formula & symmetry & case & expt. & functional & remark & highest optical phonon frequency at Γ [cm⁻¹] \\
\hline
GeSi$_{3}$C$_{4}$ & P$\bar{4}$m2 & +3% strain along [001], no Poisson relaxation & - & GGA-PBEsol & without LO-TO splitting & 866 \\
RhGa$_{3}$ & Pm$\bar{3}$m & - & - & PET-OMat-S (machine-learned potential) & without LO-TO splitting & 183 \\
Mg$_{4}$Sc$_{4}$ZnAg & Cmmm & - & - & SevenNet-l3i5 (machine-learned potential) & doubtful: it relaxed to a cell whose proportions differ from the given one's by over 8%; without LO-TO splitting & 206 \\
LaCeIr2Ga6 & Amm2 & -1% biaxial strain in the (001) plane & - & MACE-MPA-0 (machine-learned potential) & without LO-TO splitting & 239 \\
HfTiRuPtSb2 & Cc & +2.4% uniaxial strain along [010] & - & GGA-PBEsol & without LO-TO splitting & 251 \\
TiPt$_{2}$O$_{6}$ & P$\bar{3}$1m & - & - & GGA-PBEsol & without LO-TO splitting & 714 \\
CsAgO$_{2}$ & C2/c & - & - & GGA-PBEsol & without LO-TO splitting & 586 \\
Zr$_{3}$RhNi$_{2}$ & P4/mmm & - & - & HSE12s & doubtful: this method may have relaxed the cell to another structure than the given one; without LO-TO splitting & 202 \\
MoGeO$_{2}$ & R$\bar{3}$m & -1% axial strain in the [11$\bar{2}$0] direction & - & HSE12s & without LO-TO splitting & 607 \\
RuC4O4 & Ibam & - & - & rVV10 & without LO-TO splitting & 2090 \\
Sr$_{3}$S$_{2}$Se & P$\bar{3}$m1 & - & - & GGA-PBEsol & without LO-TO splitting & 254 \\
ZrAgGa$_{2}$ & P4/mmm & +3% isotropic strain within the (001) plane & - & GGA-PBEsol & without LO-TO splitting & 213 \\
Sc$_{2}$In$_{2}$GaN$_{5}$ & R3m & - & - & r2SCAN meta-GGA & without LO-TO splitting & 644 \\
RuO4 & C2/c & - & - & MACE-MPA-0+D3(BJ) (machine-learned potential) & without LO-TO splitting & 941 \\
TiWSi & Pnma & - & - & GGA-PBEsol & without LO-TO splitting & 463 \\
gray antimony (Sb) & - & -1% isotropic strain within the (11$\bar{2}$0) plane & Sb (R-3m): highest zone-centre phonon 150 cm⁻¹ (at room temperature, by Raman spectroscopy, on crystalline antimony of 99.999% purity) & DFT-LDA & without LO-TO splitting & 147 \\